First-principles data

At the DFT (r2SCAN) level, ZnFeMn2 (Cmmm, #65) shows a magnetization M of 0.00 μB per atom. Experimentally, BeCO3 (phase not stated) has a formation enthalpy of -245 kcal/mol (298.15 K). According to DFT (r2SCAN), beryllium carbonate (Pma2, #28) has a formation enthalpy of -2.05 eV per atom. As measured, Li2WO4 (trigonal, R-3) has a formation enthalpy of -1604 kJ/mol. According to DFT (r2SCAN), lithium tungstate-IV has a formation enthalpy of -2.42 eV per atom. At the DFT (r2SCAN) level, ZrHgF6 (I4122, #98) shows a mass per unit volume of 6.72 g cm⁻³ and a cohesive energy per atom of 4.53 eV per atom. According to r2SCAN+rVV10, Cu2KF4 (P-1, #2) has a formation enthalpy of -1.95 eV per atom. At the DFT (r2SCAN) level, half-Heusler BiPtCe shows a formation enthalpy of -1.12 eV per atom. At the DFT (r2SCAN) level, MnRe5B2 (Amm2, #38) shows a mean atomic volume of 12.1 Å^3/atom. According to DFT (r2SCAN), Y4CO2Se2 (R-3m, #166) has a mass per unit volume of 5.52 g cm⁻³, a signed distance to the hull of all other phases (positive above) of 3 meV per atom and a cohesive energy per atom of 6.39 eV per atom. At the HSEsol level, Au3RbSe2 (P-3m1, #164) shows a calculated minimum vertical gap between the valence and conduction bands of 2.56 eV, a mass per unit volume of 7.90 g cm⁻³ and a signed distance to the hull of all other phases (positive above) of -30 meV per atom. At the PBE+U linear response, mean field level, K2NiPdF6 (P4/m) (transition: Néel) shows a Néel temperature in the mean-field approximation (linear response) of 589 K. According to DFT (PBE), Cu3OsHf4 (I41/amd, #141) has a calculated VBM–CBM gap of 0.00 eV. According to DFT (r2SCAN), BiPbZnY2 (R-3m, #166) has a mean atomic volume of 27.1 Å^3/atom. According to DFT (r2SCAN), CoPtBe2 (I4/mmm) has a bulk modulus K of 223 GPa. At the r2SCAN+rVV10 level, AuSbTe (P-3m1) shows a bulk modulus K of 68 GPa. According to DFT (PBE), Re2TaB6 (Cmcm, #63) has a bulk modulus K of 310 GPa. At the an optimally tuned hybrid level, NaSiBO4 (I-4, #82) shows a calculated VBM–CBM gap of 10.04 eV. At the an optimally tuned hybrid (PBE-based) level, Ca3AsCl3 (Pm-3m, #221) shows a SR exact-exchange weight from optimal tuning of 35.6 % and a mean-square spread of the Wannier orbital chosen for optimal tuning of 4.05 Å². At the r2SCAN+U level, ReWF8 (Cmmm, #65) shows a mass per unit volume of 6.86 g cm⁻³ and a signed distance to the hull of all other phases (positive above) of 163 meV per atom. According to DFT (r2SCAN), CaBeF4 (Cmcm) has a magnetization M of 0.00 μB per atom. In the lab, NaReO4 (I41/a) shows a formation enthalpy of -1042 kJ/mol (298.15 K). At the DFT (r2SCAN) level, sodium perrhenate (P3121, #152) shows a formation enthalpy of -1.92 eV per atom. According to r2SCAN+U, NiSrF6 (R-3m, #166) has a bulk modulus K of 67 GPa. According to r2SCAN+U, Mn3Li2F12 (R-3, #148) has a calculated minimum vertical gap between the valence and conduction bands of 1.36 eV. Experimentally, Sr2FeO3Cl (P4/nmm) has a volume of 15.72 Å³/atom (diffraction). According to DFT (PBE), Sr2FeO3Cl (P4/nmm) has a mean atomic volume of 16.3 Å^3/atom. According to r2SCAN+rVV10, Ti3Al2K2O10 (C2/m, #12) has a magnetization M of 0.00 μB per atom.